Computed values

Calculations on KTiSe2 (space group R3m) (-3% biaxial strain in the (0001) plane) with r²SCAN yield a net magnetic moment of 0.2 μB/atom.

With GGA-PBE, we obtain for CuGaInO<sub>4</sub> (space group #160) a net magnetic moment of 0.1 μB/atom.

Calculations on CoCdO<sub>2</sub> (space group #166) (-3.6% biaxial strain in the (11-20) plane) with GGA-PBEsol yield a net magnetic moment of 0.8 μB/atom.

With DFT-LDA, we obtain for Ni<sub>3</sub>FeLi<sub>2</sub>O<sub>8</sub> (space group #166) (+0.75% biaxial strain in the (0001) plane) a net magnetic moment of 0.0 μB/atom.

With GGA-PBEsol, we obtain for chromium diboride (space group #191) (on the lattice of MoB2) a net magnetic moment of 0.6 μB/atom.

With GGA-PBEsol, we obtain for gadolinium orthotantalate (space group #13) (+4.5% biaxial strain in the (100) plane, other dimensions held) a net magnetic moment of 1.2 μB/atom. As measured, unstrained GdTaO4 (C2/c) has a saturation moment per atom of 1.147 μB (powder, saturating magnetisation at 2 K and 9 T).

Calculations on Co<sub>3</sub>Ta<sub>2</sub>Ge (space group #194) with GGA-PBE yield a net magnetic moment of 0.0 μB/atom.

Calculations on Ni<sub>9</sub>Pt<sub>2</sub>Mn (space group #123) with GGA-PBE yield a net magnetic moment of 0.8 μB/atom.

Calculations on Ba2FeSnO6 (space group P4/mmm) with GGA-PBEsol yield a net magnetic moment of 0.4 μB/atom.

Calculations on Fe<sub>2</sub>RbCs<sub>3</sub>O<sub>5</sub> (space group #15) with PBE+U yield a net magnetic moment of 0.0 μB/atom.

Calculations on L10 FeNi (space group P4/mmm) (+2% biaxial strain in the (001) plane, other dimensions held) with LDA (VWN) yield a net magnetic moment of 1.6 μB/atom. Experiment gives unstrained Fe0.5Ni0.5 (alloy, Fm-3m) a saturation moment per atom of 1.65 μB (magnetisation).

With DFT-LDA, we obtain for PbO-type iron monotelluride a net magnetic moment of 1.2 μB/atom.

With GGA-PBEsol, we obtain for B2 MnPd (remark: not the ground state) a net magnetic moment of 2.2 μB/atom.

Calculations on ReSnSe<sub>4</sub> (space group #10) (at 1 GPa) with rev-vdW-DF2 yield a net magnetic moment of 0.0 μB/atom.

Calculations on ZrTi<sub>2</sub>PbO<sub>6</sub> (space group #123) with GGA-PBEsol yield a net magnetic moment of 0.1 μB/atom.

With GGA-PBEsol, we obtain for chromium(III) tantalate (space group #109) (+3% biaxial strain in the (001) plane, other dimensions held) a net magnetic moment of 0.5 μB/atom.